Computed values

Formula; Symmetry; Case; Functional; Remark; Net moment [μB per atom]; measured
ZrMn2B4 (zirconium manganese boride); Imm2; -; r²SCAN; -; 0.7; -
ZnNi2V2O8 (zinc nickel vanadium oxide); Cmce; -; r2SCAN+rVV10; -; 0.3; -
CuAgCoBr4 (copper silver cobalt bromide); I-4; +3% uniaxial strain along [110]; r²SCAN; -; 0.4; -
L12-ordered Fe3Pt; -; -; DFT-LDA; -; 2.0; saturation moment per atom = 2.15 μB
Mn3PtC; P-4m2; -; r²SCAN; -; 0.0; -
L21 FeCo2Ga; -; -; HSE; -; 1.6; saturation moment per atom = 1.26 μB
Fe3PbSn2 intermetallic; P6/mmm; -; GGA-PBEsol; not the ground state; 0.9; -
Ti3Mg2; R-3m; -; GGA-PBEsol; -; 0.4; -
Nb3W3Mo3Mn2Fe; Imm2; -; rVV10; -; 0.1; -
CoPt2Ni2 intermetallic; I4mm; -; LDA (VWN); -; 0.7; -
MnRh4; I4/m; -; r2SCAN+SOC; not the ground state; 0.7; -
Hf2TaMoS4Se4; C2/m; -; HISS; not the ground state; 0.2; -
Ni2As2O7; C2/m; at 15 GPa; HSE; -; 0.4; -
Sr2CrTaO6 (strontium chromium tantalum oxide); I4/m; -; WC; not the ground state; 0.3; -
Cd2MnI5Cl; Cm; -1.5% uniaxial strain along [100]; DSH; -; 0.6; -
MoMn2Al; Fm-3m; -4.5% biaxial strain in the (001) plane; HSE; doubtful; 1.4; -